DFT results

| crystal | symmetry | system | measured | method | result |
|---|---|---|---|---|---|
| Sr4Hf3O10 | I4/mmm | - | - | r²SCAN | ab-plane effective electron mass 0.36 m_e; c-axis electron effective mass 24 m_e |
| Pd2Ge | P4/nmm | - | - | HSE06 | calculated VBM–CBM gap 0.0 eV |
| Cl4InRbTl2 | P2/m, No. 10 | - | - | r2SCAN+rVV10 | average Rb Bader charge 0.85 e; average Tl Bader charge 0.72 e; average In Bader charge 0.78 e; average Cl Bader charge -0.77 e |
| SrRh3Si2 | Imma | - | - | r²SCAN | reflectance (λ = 450 nm) 46 %; reflectance (λ = 550 nm) 51 %; reflectance (λ = 633 nm) 51 %; reflectance (λ = 650 nm) 53 % |
| InTe8V4 | F-43m, No. 216 | - | - | HSE06 | calculated E_g (direct) 0.25 eV |
| MnRhTaO6 | P42nm | - | - | HSE06 | largest absolute integrated magnetization in any Mn atomic sphere 2.63 Bohr magnetons |
| Gd2GeMgO6 | R-3, No. 148 | - | - | HSE06 | calculated E_g (direct) 6.65 eV |
| Ag6Mo2O7ClF3 | P3m1 | - | volume 14.97 Å³/atom (diffraction) | r²SCAN | atomic volume 15 A^3/atom |
| O8Ti3V | C222, No. 21 | - | - | r2SCAN with spin–orbit coupling | magnetic polarization J (spin only) 0.08 T |
| Ni3Pt2 | I4/mmm | - | - | r²SCAN | per-atom electron population of the occupied Ni(3d) states 8.8; occupied Ni 3d band centre relative to E_F -2.18 eV; per-atom electron population of the occupied Pt(5d) states 9.0; occupied Pt 5d band centre relative to E_F -3.60 eV |
| AuPd2Y | P4/mmm, No. 123 | - | - | r²SCAN | elastic shear modulus 49.8 GPa; tensile modulus 133 GPa; Poisson's ratio 0.34; ρ_calc 11.6 g/cm³; bulk modulus 136 GPa; universal anisotropy index A^U 0.33 |
| Ir2LaPtY2Zn3 | Amm2, No. 38 | - | - | r²SCAN | D(E_F) 0.49 per eV per atom |
| Au2Br9Cs3Pd | P-3m1, No. 164 | - | - | r2SCAN+rVV10 | formation energy per atom -1.0 eV/atom |
| Ce3O8Pu | Cmmm, No. 65 | - | - | r2SCAN+U | per-atom electron population of the occupied Ce(5d) states 1.3; mean energy of the filled cerium 5d states measured from the valence band edge -3.38 eV; per-atom electron population of the occupied Ce(4f) states 0.8; mean energy of the filled cerium 4f states measured from the valence band edge -1.81 eV; per-atom electron population of the occupied Pu(6d) states 1.3; mean energy of the filled plutonium 6d states measured from the valence band edge -3.44 eV |
| Sr2SnSeS3 | Ama2 | 119Sn Mössbauer spectrum | - | r2SCAN+rVV10 | Sn isomer shift relative to CaSnO3 or SnO2 1.35 mm/s; quadrupole splitting ΔE_Q of Sn -0.32 mm/s; EFG tensor eigenvalue V_zz for Sn 3.80 ×10²¹ V/m²; asymmetry parameter of the electric field gradient at Sn 0.19 |
| HNbSTe | R3m, No. 160 | - | - | r2SCAN+rVV10 | splitting of the top two valence bands 0.40 eV |